## ordered Y3Sn0.5Ge0.5C in Fm-3m
GAM results
volume: 23.2 Å3/atom

## Mg5ZnO6 in P4/mmm, at 1.5 GPa
PBEsol results
volume: 9.3 Å3/atom

## MAX-phase Ti2CGe, +0.5% biaxial strain in the (10-10) plane
r2SCAN+D3(BJ)-ATM results
volume: 13.2 Å3/atom

## rock-salt SrSe, -3.6% biaxial strain in the (001) plane
r2SCAN+D3(BJ) results
volume: 28.4 Å3/atom
observed: unstrained SrSe (Fm-3m): volume = 30.23 Å³/atom (diffraction)